How well do first-principles methods describe YbAgBi (P63mc)?

Lattice constant a
- calculated, r2SCAN: 4.842 Å
- measured: 4.806 Å (powder XRD)

Lattice constant c
- calculated, r2SCAN: 7.701 Å
- measured: 7.776 Å (powder XRD)